- Ga<sub>3</sub>NAs<sub>2</sub> in Cm: DFT-PBE volume 19.1 Å³ per atom
- Ta2O5 in Pmmn: DFT-PBE volume 14.1 Å³ per atom [experiment: Ta2O5 (Pmmm): volume 12.73 Å³/atom (diffraction)]
- V2Mo8Ge3Si3 in C2: DFT-PBE volume 14.5 Å³ per atom
- AgHg3Li12 in Pm-3m: DFT-PBE volume 17.3 Å³ per atom
- GaAlN<sub>2</sub> in Pmc2<sub>1</sub>: MACE-MPA-0 (machine-learned potential) volume 11.2 Å³ per atom
- rock-salt ThAs: rev-vdW-DF2 volume 26.9 Å³ per atom [experiment: volume 26.62 Å³/atom (diffraction)]
- InGaSb<sub>2</sub> in Cm: DFT-r2SCAN volume 32.0 Å³ per atom
- CdZnS<sub>2</sub> in P3m1: rev-vdW-DF2 volume 22.9 Å³ per atom
- PtCu in P-6m2: EAM (force field) volume 12.7 Å³ per atom
- GaAl<sub>3</sub>N<sub>4</sub> in P3m1: PET-OMat-S (machine-learned potential) volume 10.9 Å³ per atom
- MnFe2CoNi2 in P2/m: DFT-PBE volume 11.7 Å³ per atom
- GeSnSiN<sub>4</sub> in Cm: PET-OMat-S (machine-learned potential) volume 10.7 Å³ per atom